First-principles data

Compound, Symmetry, System, Functional, WF [eV], lab value
(112) Nb4Si3W surface, "I4/mcm, tetragonal", -, DFT (r2SCAN), 3.85, -
GeSb2, P-3m1, (01-12) surface, r2SCAN+rVV10, 4.53, -
(11-21) BaPt3Zn2 surface, "P6/mmm, hexagonal", -, r2SCAN+rVV10, 3.77, -
(10-10) Co3Ni surface, "P63/mmc, hexagonal", -, DFT (r2SCAN), 4.76, -
(0001) 2H-NbSe2 surface, -, -, DFT (r2SCAN), 5.59, NbSe2 (P63/mmc): work function = 5.9 eV
(0001) BSc2SeSi surface, "P-6m2, hexagonal", -, DFT (r2SCAN), 5.14, -
Ta3Ge, Cmcm, (111) surface, DFT (r2SCAN), 3.59, -
(211) Al2NiRu surface, "P4/mmm, tetragonal", without spin polarization, DFT (r2SCAN), 4.52, -
Zr6PbTe, Pm-3, (211) surface, r2SCAN+rVV10, 3.54, -
(001) InS2Sn surface, "P4/mmm, tetragonal", -, r2SCAN+rVV10, 4.17, -
(20-21) Ga3La3PdSi2 surface, "P-62m, hexagonal", -, DFT (r2SCAN), 3.31, -
CaLaNiN2, Pnma, (210) surface, DFT (r2SCAN), 2.62, -